According to LDA, CO2 (P63/mmc) has a cell volume per atom of 10.5 Å³/atom. Measurements on CO2 (Pa-3) find a volume of 14.82 Å³/atom (150 K, diffraction).
At the HSE06@PBE level, ordered LiTa$_{0.5}$Nb$_{0.5}$O$_{3}$ (R$\bar{3}$) (+0.5% [11$\bar{2}$0] uniaxial strain) shows a calculated electronic band gap of 4.81 eV.
At the PBE level, quartz-type GeO$_{2}$ ((10$\bar{1}$0) plane strained biaxially by +2%, remaining dimensions unchanged) shows a CBM effective mass of 0.43 m_0.
According to PBE, NaGe$_{2}$ (P$\bar{3}$m1) (cell parameters taken from SrGe$_{2}$) has an average nearest-neighbor distance of 2.787 angstrom and an average of the 6 shortest interatomic distances from the Na site of 3.232 angstrom.
According to LDA, ordered Ge$_{0.2}$Sn$_{0.8}$ (R$\bar{3}$m) has a D(E) averaged from about 0.2 eV below to about 0.2 eV above E$_{F}$ of 0.060 states/eV per atom.
According to PBEsol, ZnHgS2 (P-4m2) has a hole effective mass (harmonic mean over directions) of 0.152 m_0, an arithmetic mean of the Voigt and Reuss shear moduli of 22.83 GPa, a modulus of elasticity (Hill average) of 61.78 GPa, a single-crystal elastic constant C11 of 105.9 GPa and a single-crystal elastic constant C12 of 40.06 GPa.
According to BLYP, SrBi$_{2}$O$_{6}$ (P$\bar{3}$1m) (+3% [0001] uniaxial strain) has a cell volume per atom of 18.2 Å³/atom. In experiments on unstrained SrBi2O6 (P-31m), the volume is 15.77 Å³/atom (diffraction).
At the PET-OMat-S (machine-learned potential) level, FePdB$_{2}$ (I$\bar{4}$m2) shows a bulk modulus K of 218 GPa.
According to r2SCAN, Hf$_{3}$SnO$_{8}$ (P$\bar{4}$m2) (at a pressure of 2 GPa) (remark: doubtful) has a hole effective mass (harmonic mean over directions) of 1.693 m_0.
At the MACE-MPA-0 (machine-learned potential) level, Pb2SnNbO6 (P4/mmm) shows a single-crystal elastic constant C44 of 47.39 GPa.
At the PBE level, HfO$_{2}$ (P4$_{2}$/nmc) (under biaxial strain of -0.75% in the (001) plane) shows an ε(0) of 97.3. Experimentally, HfO2 (phase not stated) has a static permittivity of 25 (gate dielectric).
According to r2SCAN, GeSi$_{11}$ (Pmm2) (+3% [010] uniaxial strain) has a hole effective mass (harmonic mean over directions) of 0.202 m_0, a strain energy per atom of 9.314 meV per atom and a uniaxial stress (tension positive) of 4.798 GPa.
According to PBE+D3(BJ), HfTeSe (P3m1) has a D(E) averaged from about 0.2 eV below to about 0.2 eV above E$_{F}$ of 0.215 states/eV per atom and a ⟨v$_{F}$⟩ of 4.175 10⁵ m/s.
At the optB86b-vdW level, YReOs$_{2}$Si$_{2}$ (Cmmm) (at a pressure of 6 GPa) shows a D(E) averaged from about 0.2 eV below to about 0.2 eV above E$_{F}$ of 0.687 states/eV per atom.
At the rVV10 level, TiTaTe$_{4}$ (P$\bar{3}$m1) (remark: doubtful: it includes the strain energy of another functional's geometry) shows an E$_{form}$ of -0.41 eV/atom.
According to PBEsol, Cs2BiSbTe4 (C2/m) has an arithmetic mean of the Voigt and Reuss shear moduli of 15.13 GPa, a modulus of elasticity (Hill average) of 38.36 GPa, a ν (Hill average) of 0.268, a polycrystalline longitudinal sound velocity of 2.841 km s⁻¹ and a polycrystalline transverse sound velocity of 1.600 km s⁻¹.
According to LDA, Sn$_{2}$Sb$_{2}$Se$_{5}$ (Cm) has an E$_{form}$ of -0.25 eV/atom. When Sn2Sb2Se5 (phase not stated) is measured, the formation enthalpy is -338.6 kJ/mol (298 K, EMF).
According to PBEsol, NiAs-type MoN (+1.5% [0001] uniaxial strain) (remark: doubtful) has a strain energy per atom of 4.330 meV per atom.
At the PBEsol level, MoFeB2 (Pmc21) (on the lattice of CrFeB2) shows a D(E) averaged from about 0.2 eV below to about 0.2 eV above E$_{F}$ of 0.609 states/eV per atom, a spin polarization ratio near the Fermi energy of -38.25 % and a highest spin magnetic moment among all atomic sites of 1.068 μ_B.
According to PBE, ordered MnS$_{0.5}$Se$_{0.5}$ (R$\bar{3}$m) has a highest spin magnetic moment among all atomic sites of 4.116 μ_B.
At the HSEsol level, NbVO$_{5}$ (Cm) ((001) plane strained biaxially by +1.6%, remaining dimensions unchanged) shows a calculated direct gap E$_{g}$,dir of 3.253 eV.
At the r2SCAN level, SrPtAs (P6$_{3}$/mmc) (-1.2% [1$\bar{1}$00] uniaxial strain) shows a cell volume per atom of 23.6 Å³/atom.
According to MACE-MPA-0 (machine-learned potential), Sc2Y3In3O12 (R3) has an arithmetic mean of the Voigt and Reuss shear moduli of 62.21 GPa, a modulus of elasticity (Hill average) of 163.7 GPa, a single-crystal elastic constant C11 of 256.9 GPa, a single-crystal elastic constant C12 of 131.9 GPa, a single-crystal elastic constant C13 of 96.25 GPa and a single-crystal elastic constant C33 of 193.6 GPa.
According to PBE, Cu$_{2}$NF (P$\bar{4}$m2) (under biaxial strain of -2.4% in the (001) plane) has a cell volume per atom of 11.7 Å³/atom.
At the PBE level, MoAl2 (I41/amd) (at 2 GPa) shows a relative volume change of -1.341 %.
At the PBE+U level, Rb$_{3}$K$_{3}$MnO$_{4}$ (P6$_{3}$mc) shows a magnetic moment of 0.00 μ_B/atom.
According to r²SCAN+rVV10, Cr$_{2}$OSBr$_{2}$ (Pmm2) has a lattice constant a of 3.381 angstrom, a lattice parameter b of 4.450 angstrom, a unit cell dimension c of 8.060 angstrom, a mass per unit volume of 4.271 g/cm^3 and an average nearest-neighbor distance of 2.284 angstrom.
According to PBEsol, TiZr2N3 (P-3m1) has a D(E) averaged from about 0.2 eV below to about 0.2 eV above E$_{F}$ of 0.354 states/eV per atom.
At the LDA level, BaCaZr2O6 (Amm2) (remark: doubtful) shows a hole effective mass (harmonic mean over directions) of 1.797 m_0.
According to PBEsol+D3(BJ), Mg6S4SeTe (P3m1) has a hole effective mass (harmonic mean over directions) of 0.445 m_0.
According to HSE06, ScTaO$_{4}$ (Pnc2) has a calculated direct gap E$_{g}$,dir of 5.188 eV.
According to PW91, PdHgP$_{4}$ (Pc) has a cell volume per atom of 19.1 Å³/atom.